crystal & symmetry & system & experiment & method & remark & result \\
\hline
W2SSe2Te & Cm & +1.2% shear strain between [001] and [010] & - & r2SCAN+D3(BJ) & - & computed lowest direct band-gap energy E_dir 1.361 eV \\
zinc-blende GaSb & - & - & Poisson's ratio = 0.3 (sphalerite), Knoop hardness = 448 kgf/mm² (zincblende, 300 K), longitudinal speed of sound = 4.26 km/s (298 K), transverse speed of sound = 2.52 km/s, Debye temperature = 267 K & DFT (PBE) & - & ν_VRH 0.228; Vickers hardness (empirical model) 4.390 GPa; aggregate compressional wave velocity VP 3.971 km/s; aggregate shear-wave velocity VS 2.356 km/s; ΘD (elastic) 249.0 K \\
BiSbSe3 & P21/m & - & - & PBE+D3(BJ) & doubtful & Voigt–Reuss–Hill shear modulus 23.78 GPa; VRH-averaged elastic modulus E 58.71 GPa; ν_VRH 0.235 \\
Li7VO6 & R3 & - & - & DFT (PBE) & doubtful & electron effective mass m* 2.15 m_e \\
Au2S3 & Fdd2 & - & - & DFT (PBEsol) & - & formation enthalpy 0.02 eV per atom \\
PtSn4 & Ccce & -1.2% biaxial strain parallel to (001) & - & rSCAN & - & density of states within about 0.2 eV of the Fermi energy 0.299 states/eV per atom \\
Pt2Ge & P63/mmc & at p = 20 GPa & - & DFT (r2SCAN) & - & cell volume per atom 14.2 Å³/atom \\
CaSrSn2O6 & P4/mmm & at p = 3 GPa & - & DFT (PBEsol) & doubtful & directional harmonic mean hole mass ⟨1/mh*⟩⁻¹ 1.022 m_e \\
Cu2InAlSe4 & I-4 & under uniaxial strain of +3% in the [100] direction & - & PET-OMat-S (machine-learned potential) & - & strain energy 2.748 meV atom⁻¹; uniaxial stress (+ tensile, − compressive) 1.275 GPa \\
monoclinic NiTi & - & - & - & rev-vdW-DF2 & - & density of states within about 0.2 eV of the Fermi energy 0.670 states/eV per atom; average Fermi velocity 2.199 10⁵ m/s \\
ScCuS2 & P3m1 & under uniaxial strain of -1.6% in the [0001] direction & unstrained ScCuS2 (P3m1): band gap = 1.8 eV (optical absorption) & GW (G0W0@LDA) & - & computed energy gap 1.85 eV \\
KLiTa2O6 & R32 & - & - & DFT (PBE) & - & directional harmonic mean hole mass ⟨1/mh*⟩⁻¹ 2.178 m_e \\
Mg3SSe2 & P3m1 & - & - & DFT (LDA) & doubtful: the cell isn't fully relaxed & cell volume per atom 24.7 Å³/atom \\
HfWSiPd & Pmmm & at p = 5 GPa & - & AM05 & - & density of states within about 0.2 eV of the Fermi energy 0.554 states/eV per atom \\
TaSi2C3 & Imm2 & - & - & rev-vdW-DF2 & - & cell volume per atom 11.6 Å³/atom \\
NiAs-type MoN & - & - & MoN (phase not stated): formation enthalpy = -17 kcal/mol, or -0.369 eV/atom & PET-OMat-S (machine-learned potential) & doubtful: it includes the strain energy of another functional's geometry & formation enthalpy -0.48 eV per atom \\
wurtzite BP & - & - & BP (zinc blende, F-43m): highest zone-centre phonon = 794 cm⁻¹ (300 K, Raman scattering) & DFT (PBEsol) & without LO-TO splitting & highest-frequency Γ mode without LO–TO splitting 808 cm-1 \\
SrPbTi2O6 & P4/mmm & P4/mmm site ordering, fraction of unlike pairs = 67% & - & PET-MAD-S 1.6+D3(BJ) (machine-learned potential) & doubtful: the cell's symmetry or starting geometry may have kept it from a lower structure & total-energy difference E − E(ordered I-42m) -2.086 meV atom⁻¹ \\
zinc-blende ZnS & F-43m & +1.5% biaxial strain in the (110) plane & unstrained ZnS (zincblende, F-43m): band gap = 3.7 eV (300 K) & GLLB-SC & - & computed energy gap 3.50 eV \\
GaAlP2 & F-43m & - & - & DFT (PBE) & - & ρ_calc 3.157 g/cm3; average distance from each atom to its closest neighbor 2.382 Å; unit-cell parameter a 11.01 Å \\
TiSi3C4 & P3m1 & - & - & PET-OMat-S (machine-learned potential) & - & cell volume per atom 11.2 Å³/atom \\
Zr2S2SeTe & - & sheet, under an in-plane biaxial strain of +3% & - & BLYP & doubtful & ionization potential (IP) 5.08 eV \\
MoSTe & - & sheet & - & DFT (PBE) & - & unit-cell parameter a 3.365 Å; average distance from each atom to its closest neighbor 2.532 Å; vertical distance between the top and bottom atoms 3.377 Å \\
CdZnSe2 & R3m & - & - & PW91 & - & cell volume per atom 26.5 Å³/atom \\